{"compound": "4H-Ge", "space_group": "P63/mmc", "system": "-2% biaxial strain in the (0001) plane", "method": "PBEsol", "relative change in the (0001) interplanar spacing [%]": 0.649}
{"compound": "cubic GdTh", "space_group": "No. 221", "method": "r2SCAN", "remark": "not the ground state; without LO-TO splitting", "highest phonon wavenumber at q = 0 (without LO–TO splitting) [cm⁻¹]": 86}
{"compound": "YSc2In2N5", "space_group": "R-3m", "system": "-1% biaxial strain in the (0001) plane", "method": "PBE", "relative change in the (0001) interplanar spacing [%]": 0.530}
{"compound": "cubic BaPbO3", "space_group": "Pm-3m", "observed": "BaPbO3 (C2/m): volume = 15.47 Å³/atom (diffraction)", "method": "WC", "average volume per atom [Å^3/atom]": 15.6}
{"compound": "NiAs-type CrTe", "space_group": "P63/mmc", "system": "+1% uniaxial strain along [11-20]", "observed": "unstrained CrTe (P63/mmc): volume = 21.31 Å³/atom (diffraction)", "method": "r2SCAN", "average volume per atom [Å^3/atom]": 23.8}
{"compound": "GaLiSSe", "system": "2D slab", "method": "PBEsol", "remark": "doubtful", "work function φ [eV]": 5.87}
{"compound": "Ti3SeS2", "space_group": "P-6m2", "system": "+0.5% uniaxial strain along [0001]", "method": "rSCAN", "remark": "doubtful", "DOS within ~0.2 eV of E_F [states/eV per atom]": 0.185}
{"compound": "monoclinic O₈Si₃Sn", "space_group": "No. 12", "system": "(100)-plane biaxial strain: +1%", "method": "PBE", "average volume per atom [Å^3/atom]": 9.2}
{"compound": "InBSb2", "space_group": "P3m1", "method": "PET-OMat-S (machine-learned potential)", "bulk modulus [GPa]": 48}
{"compound": "HfV2O7", "space_group": "Pa-3", "system": "+2.4% biaxial strain in the (111) plane, other dimensions held", "method": "PBEsol", "average nearest-neighbor distance ⟨d_NN⟩ [Å]": 1.748, "shortest V–X distance (X in the first shell) [Å]": 1.702, "first-shell V bond distance (max.) [Å]": 1.766}
{"compound": "NbMoSe2S2", "space_group": "P-6m2", "method": "PET-OMAD-S (machine-learned potential)", "remark": "doubtful: it includes the strain energy of another functional's geometry", "heat of formation [eV per atom]": -0.91}
{"compound": "OZn", "system": "ε = +2% along [0001], all other strain components zero", "method": "revPBE+D3(BJ)", "energy difference ΔE with respect to the unstrained lattice [meV atom⁻¹]": 3.056, "uniaxial normal stress (compression negative) [GPa]": 4.159}
{"compound": "TaHfN2", "space_group": "Imm2", "method": "PET-OMAD-S (machine-learned potential)", "heat of formation [eV per atom]": -1.47}
{"compound": "B2NAs", "space_group": "P-6m2", "method": "GFN1-xTB (tight binding)", "remark": "doubtful: it relaxed to a cell whose proportions differ from the given one's by over 8%; without LO-TO splitting", "highest phonon wavenumber at q = 0 (without LO–TO splitting) [cm⁻¹]": 1296}
{"compound": "TiTaNb2Rh4", "space_group": "Amm2", "method": "PET-OMat-S (machine-learned potential)", "shear modulus (VRH average) [GPa]": 69.88, "modulus of elasticity (Hill average) [GPa]": 188.7, "Poisson's ratio (Voigt–Reuss–Hill average)": 0.350, "polycrystalline longitudinal sound velocity [km s⁻¹]": 5.289, "speed of sound (shear waves, polycrystal) [km s⁻¹]": 2.538, "Debye characteristic temperature from elastic data [K]": 338.5}
{"compound": "hexagonal NW", "space_group": "No. 194", "method": "r2SCAN", "remark": "doubtful: it includes the strain energy of another functional's geometry", "relative energy E_rel vs. the WC-type polymorph [meV atom⁻¹]": -85.85}
{"compound": "monoclinic Cr₇MoN₈", "space_group": "No. 8", "method": "LDA", "remark": "doubtful", "DOS within ~0.4 eV of E_F [states/eV per atom]": 0.623}
{"compound": "trigonal AsIn₄PSb₂", "space_group": "No. 156", "system": "(0001)-plane biaxial strain: -1.5%", "method": "PBEsol", "average volume per atom [Å^3/atom]": 29.7}
{"compound": "orthorhombic IrO₄Rh", "space_group": "No. 65", "system": "+1.6% uniaxial deformation along [001]", "method": "PBEsol", "DOS within ~0.2 eV of E_F [states/eV per atom]": 0.510, "energy difference ΔE with respect to the unstrained lattice [meV atom⁻¹]": 3.940, "uniaxial normal stress (compression negative) [GPa]": 7.612}
{"compound": "rhombohedral RbS₂Y", "space_group": "No. 166", "system": "(112̄0)-plane biaxial strain: -2%", "method": "PET-OMAD-S (machine-learned potential)", "energy difference ΔE with respect to the unstrained lattice [meV atom⁻¹]": 6.653, "⟨σ_∥⟩ (tension positive) [GPa]": -2.099}
{"compound": "PbTe", "space_group": "Pm-3m", "method": "PET-MAD-S 1.6 (machine-learned potential)", "E − E_rocksalt [meV atom⁻¹]": 275.4}
{"compound": "Ca2Mg2HfScGe4", "space_group": "Amm2", "system": "-1.6% biaxial strain in the (001) plane", "method": "PBEsol", "average volume per atom [Å^3/atom]": 20.1}
{"compound": "SeZn", "system": "fixed ZnS cell", "observed": "unstrained SeZn (cubic, F-43m): electronic permittivity = 5.9", "method": "PBEsol", "average high-frequency dielectric constant": 7.220}
{"compound": "rhombohedral Hg₂S₆TeZn₅", "space_group": "No. 160", "system": "(0001)-plane biaxial strain: -2%", "method": "Stillinger-Weber (force field)", "energy difference ΔE with respect to the unstrained lattice [meV atom⁻¹]": 9.938, "⟨σ_∥⟩ (tension positive) [GPa]": -3.518}
{"compound": "CdHgZnTe3", "space_group": "P3m1", "system": "-2.4% biaxial strain in the (0001) plane", "method": "PBEsol", "lowest optical-branch frequency at the BZ center (negative for an imaginary mode) [cm⁻¹]": 22.08}
{"compound": "Pb2ScVO6", "space_group": "P4/mmm", "method": "PET-OMat-S (machine-learned potential)", "shear modulus (VRH average) [GPa]": 51.88, "modulus of elasticity (Hill average) [GPa]": 138.8, "C11 [GPa]": 251.2, "C12 [GPa]": 85.51, "C13 [GPa]": 87.39, "C33 [GPa]": 260.8}
{"compound": "rhombohedral AsGaPTl", "space_group": "No. 160", "method": "PBE", "bulk modulus [GPa]": 52}
{"compound": "trigonal MoS₇SeW₃", "space_group": "No. 156", "system": "-0.5% uniaxial deformation along [11̄00]", "method": "MACE-MPA-0+D3(BJ) (machine-learned potential)", "average volume per atom [Å^3/atom]": 18.1}
{"compound": "orthorhombic AlTi", "space_group": "No. 47", "system": "ordered P4/mmm structure", "method": "EAM (force field)", "average volume per atom [Å^3/atom]": 16.7}
{"compound": "moissanite-6H (CSi)", "system": "+1.5% uniaxial deformation along [0001]", "observed": "unstrained CSi (6H, P63mc): hole mass = 1 m_e", "method": "r2SCAN+D3(BJ)", "directionally averaged hole effective mass (harmonic mean) [m0]": 0.672}
{"compound": "monoclinic In₄N₅Y", "space_group": "No. 12", "method": "r2SCAN", "⟨d_NN⟩ (In site, 6-fold coordination) [Å]": 2.345}
{"compound": "orthorhombic CHfSiSn", "space_group": "No. 25", "method": "PBE", "heat of formation [eV per atom]": 0.39}